First-principles data

compound; space group; system; method; remark; average volume per atom [Å³ per atom]; expt.
cubic PbTiO₃; Pm3̄m, no. 221; -; DFT-PBE; -; 12.5; PbTiO3 (P4mm): volume = 12.67 Å³/atom (158 K, diffraction)
K₂Sn₂Se₅ (potassium tin selenide); C2/c, no. 15; +2% biaxial strain in the (010) plane; PET-OMat-S (machine-learned potential); -; 32.4; -
CoVN2; R-3m; -; DFT-PBE; -; 8.5; -
zinc-blende InP; -; -; DFT-PBEsol; -; 25.4; volume = 25.27 Å³/atom (diffraction)
KHgSb (potassium mercury antimonide); P6₃/mmc, no. 194; -; PBE+D3(BJ); doubtful: it relaxed to a cell whose proportions differ from the given one's by over 8%; 31.4; -
BiSbSe3; R3m; -; DFT-r2SCAN; -; 27.2; -
HfTi₃O₈ (hafnium titanium oxide); Cm, no. 8; -1% biaxial strain in the (100) plane; DFT-PBE; -; 12.7; -
GaAl₂P₂As; Cm, no. 8; +3% biaxial strain in the (001) plane; DFT-PBE; -; 22.8; -
Cs₂SnCdI₆ (cesium tin cadmium iodide); P4/m, no. 83; -; SevenNet-0 (machine-learned potential); -; 46.5; -
Pr₃Co₄Al₄ intermetallic; Cmcm, no. 63; -; DFT-PBE; -; 19.0; -
Nb2MoRu9; P4/mmm; -3% biaxial strain in the (110) plane; DFT-r2SCAN; -; 13.8; -
calcite-type CdCO₃; -; +1.5% biaxial strain in the (10-10) plane; DFT-r2SCAN; -; 11.8; unstrained CdCO3 (R-3c): volume = 11.39 Å³/atom (diffraction)
lithium niobite (LiNbO₂); -; -; PBE+SOC; -; 9.7; volume = 9.66 Å³/atom (diffraction)
In2Ga2SSe3; P3m1; +4.5% biaxial strain in the (0001) plane; PBE+D3(BJ); -; 27.7; -
Li2ClBr; P3m1; +2% biaxial strain in the (0001) plane; revPBE+D3(BJ); -; 21.9; -
ZnTiO3; Imma; -; rigid-ion Morse (force field); -; 10.2; -